DFT results

Ba2DySbO6 (space group Fm-3m); DFT-r2SCAN (remark: 4f moments left out); net magnetization: 0.0 μB per atom
Ca3YSb3 (space group #161); DFT-HSE06; calculated energy band gap: 0.7 eV
GdO(OH) (space group Pmn21); r2SCAN+rVV10; volumetric mass density: 7.01 g/cc; energy above the lowest-energy combination of other phases: 31 meV atom⁻¹; cohesive energy per atom: 5.88 eV atom⁻¹
Ca2Rh5B4 (space group #69); DFT-PBE; volumetric mass density: 6.97 g/cc; energy above the lowest-energy combination of other phases: 3 meV atom⁻¹; cohesive energy per atom: 5.84 eV atom⁻¹; DOS at EF: 0.40 per eV per atom
Sr4Co2Fe2O11 (space group #69); r2SCAN+U; net magnetization: 0.0 μB per atom
NaMoF4 (space group #13); DFT-r2SCAN; volumetric mass density: 3.93 g/cc; energy above the lowest-energy combination of other phases: 29 meV atom⁻¹; cohesive energy per atom: 4.43 eV atom⁻¹
CeCuSbF (space group #129); DFT-HSE06; calculated energy band gap: 0.0 eV
SiOS (space group #148); DFT-r2SCAN; volumetric mass density: 2.18 g/cc; energy above the lowest-energy combination of other phases: 66 meV atom⁻¹; cohesive energy per atom: 5.31 eV atom⁻¹
α-silver antimony sulfide (space group #15); r2SCAN+D4; mean atomic volume: 23 Å³/atom [measured: volume = 23.17 Å³/atom (diffraction)]
Ta5WC4 (space group #160); DFT-PBE; net magnetization: 0.0 μB per atom
Nb4RhP (space group #97); DFT-r2SCAN; mean atomic volume: 16 Å³/atom
Ta2NiBe3 (space group P63/mmc); DFT-r2SCAN; calculated energy band gap: 0.0 eV
YBiSe3 (space group #36); DFT (LDA); mean atomic volume: 27 Å³/atom
YTi2Si2C (space group #123); DFT-r2SCAN; formation energy: -0.8 eV atom⁻¹
La3SiCl3 (space group #221), treated as non-magnetic; DFT-r2SCAN; volumetric mass density: 4.33 g/cc; cohesive energy per atom: 4.84 eV atom⁻¹; DOS at EF: 0.415 per eV per atom
K3Ba2Pd2Cl11 (space group I4/mmm); r2SCAN+rVV10; mean atomic volume: 26 Å³/atom
Sc2SnF8 (space group #129); r2SCAN+rVV10; B0: 27 GPa
Ag2SnBr6 (space group #148); r2SCAN+rVV10; net magnetization: 0.0 μB per atom
RhO(OH) (space group Pmn21); r2SCAN+D4; volumetric mass density: 6.91 g/cc
PbMn2O3(CO3) (space group #1); r2SCAN+rVV10; mean atomic volume: 12 Å³/atom
YNiSn (space group #216), treated as non-magnetic; DFT-r2SCAN; volumetric mass density: 6.76 g/cc; cohesive energy per atom: 4.64 eV atom⁻¹; DOS at EF: 1.35 per eV per atom
YCu3Al4O12 (space group #206); DFT-r2SCAN; formation energy: -2.0 eV atom⁻¹
Li2PtBr5 (space group #2); r2SCAN+rVV10; mean atomic volume: 25 Å³/atom
Si(BO3)Cl (space group P-1); vdW-DF-cx; calculated energy band gap: 6.1 eV
AgPbAuS2 (space group #15); r2SCAN+rVV10; formation energy: -0.3 eV atom⁻¹
AgFeBr4 (space group P-42c); r2SCAN+U+rVV10; formation energy: -0.5 eV atom⁻¹
CsPbIO6 (space group P312); DFT-HSE06; calculated minimum direct band gap: 3.23 eV
KLiNiP2 (space group #63); DFT-HSE06; calculated energy band gap: 1.2 eV
beta-diniobium carbide; DFT-r2SCAN; formation energy: -0.6 eV atom⁻¹ [measured: Nb2C (phase not stated): formation enthalpy = -45.4 kcal/mol (298 K)]
CuAsCl (space group #166); DFT-r2SCAN; formation energy: -0.4 eV atom⁻¹
nickel metaborate (space group #15); r2SCAN+rVV10; shear modulus of elasticity: 129 GPa; Young's modulus (Y): 325 GPa
ZnBeS2 (space group #156); vdW-DF3-opt2; net magnetization: 0.0 μB per atom